formula, space group, case, theory, result, measured
Ti2Pt3, Cmcm, -, hybrid DFT (HSE06), calculated band gap 0.00 eV, -
monoclinic RuO2, "C2/m, No. 12", +1% biaxial strain parallel to (001), MACE-MPA-0 (machine-learned potential), volume 11.7 Å³/atom, unstrained RuO2 (P42/mnm): volume = 10.46 Å³/atom (diffraction)